DFT results

compound & symmetry & system & lab value & theory & remark & result \\
\hline
Ti4CrAlN2 & P-6m2 & neutral Al vacancy, 32-atom cell & - & PBEsol+DMFT & - & max. long-lived d moment (PM state) 3.194 Bohr magnetons; largest instantaneous d-electron local moment 3.566 Bohr magnetons \\
Ti$_4$W$_4$C$_5$ & R3m, #160 & O incorporated on the C sublattice (site 2 of 3), site fraction 1/10 & - & vdW-DF2 & - & substitution energy E$_{sub}$ -2.4 eV \\
Ta$_{10}$Nb & - & film with its surfaces parallel to the (001) planes, roughly 7 Å in thickness, a {510} face of the cubic parent, outermost tantalum substituted with titanium & - & GGA-PBEsol & - & workfunction 3.6 eV \\
HfZrGe$_2$O$_8$ & Pm, #6 & neutral O vacancy (site 1 of 8), 24-atom supercell, referenced to the pure elements & - & GGA-PBEsol & - & defect formation energy 4.6 eV \\
HfTa2N & P4/nmm & (100) surface, 4.9 Å film & - & r²SCAN & - & specific surface energy 2.6 J m-2 \\
Tl2HgSiTe4 & I-42m & neutral Hg vacancy, 32-atom cell, from the pure elements & - & r2SCAN+rVV10 & - & defect formation energy 1.7 eV \\
Ti3Pd & Pm-3n & Hg substituting for Pd, 1 in 8 & - & GGA-PBEsol & - & substitution energy E$_{sub}$ 0.6 eV \\
CuNiSbS3 & P212121 & (010) surface, 11.1 Å film & - & optB86b-vdW & - & electron affinity 5.1 eV \\
Co5Cu3 & Fmm2 & neutral Co-on-Cu antisite (site 2 of 2), 32-atom cell & - & GGA-PBEsol & - & density of states within about 0.4 eV of the Fermi energy 1.039 states/eV per atom; spin polarization near E$_F$ -64.83 %; net spin magnetic moment per cell 33.54 Bohr magnetons; maximum local spin moment 1.657 Bohr magnetons \\
GeSi$_2$ & P2/m, #10 & - & - & HSE06 & - & calculated widest band gap in the vicinity of the Fermi level 1.069 eV; calculated energy gap between occupied and unoccupied states 1.069 eV \\
FeTi2O5 & Cmcm & - & a = 3.756, b = 9.812, c = 10.093 Å (diffraction, on the paper's own axes) & r²SCAN & - & a-axis lattice constant 3.750 Å; unit cell dimension b 9.713 Å; c 10.08 Å \\
CaMnAsH & P4/nmm, #129 & - & - & GGA-PBEsol & - & density of states within about 0.2 eV of the Fermi energy 0.369 states/eV per atom; spin polarization near E$_F$ -28.43 %; shear modulus (VRH average) 50.32 GPa; Young's modulus E in the Hill approximation 122.8 GPa; second-order elastic constant C$_{11}$ 147.6 GPa; second-order elastic constant C$_{12}$ 63.41 GPa \\
Y4Ge2N & I4/mmm & (001) surface, 7.5 Å film & - & TM & - & density of states within about 0.2 eV of the Fermi energy 0.751 states/eV per atom \\
ordered ZnS$_{0.75}$Te$_{0.25}$ & R3m, #160 & neutral S vacancy (site 1 of 3), 32-atom supercell, referenced to the pure elements & - & r²SCAN & - & defect formation energy 4.1 eV \\
CrIr$_2$Zn(110) slab & P4/mmm, #123 & 9.6 Å thick & - & vdW-DF-cx & doubtful: it includes the strain energy of another functional's geometry & specific surface energy 3.2 J m-2 \\
NaTmS$_2$(11$\bar{2}$0) slab & R$\bar{3}$m, #166 & 3.9 Å thick & - & r²SCAN & - & electron affinity 5.0 eV \\
BaPt4Si4 & I4/m & La substituting for Ba, 1 in 4 & - & vdW-DF & - & density of states within about 0.4 eV of the Fermi energy 0.329 states/eV per atom \\
ordered Sn$_{0.1}$Ge$_{0.9}$ & I$\bar{4}$m2, #119 & Al incorporated on the Sn sublattice, site fraction 1/5 & - & GGA-PBEsol & - & substitution energy E$_{sub}$ 0.0 eV \\
Li$_2$SiS$_3$ & Cmc2$_1$, #36 & - & - & r²SCAN & - & V/N 20 Å3/atom \\
YAgS2 & P3m1 & neutral S-on-Ag antisite, 36-atom cell & - & DD-r2SCANH & doubtful: a label or description may not fit the structure that was computed & calculated widest band gap in the vicinity of the Fermi level 2.557 eV; calculated energy gap between occupied and unoccupied states 0.705 eV; net spin magnetic moment per cell 1 Bohr magnetons; maximum local spin moment 0.216 Bohr magnetons \\
In$_3$P$_2$As & Pm, #6 & neutral antisite In on the As sublattice (site 2 of 2), simulation box of 24 atoms & - & HSE06 & - & calculated energy gap between occupied and unoccupied states 0.000 eV \\
CaCu4Al8 & I4/mmm & - & - & LDA & - & density of states within about 0.4 eV of the Fermi energy 0.235 states/eV per atom \\
Rb$_2$SrSn$_2$S$_4$ & C2/m, #12 & - & - & r²SCAN & - & CBM effective mass 0.42 m₀ \\
Ca5Ga & P4/mmm & (110) surface, 10.6 Å film & - & GGA-PBEsol & - & specific surface energy 0.6 J m-2 \\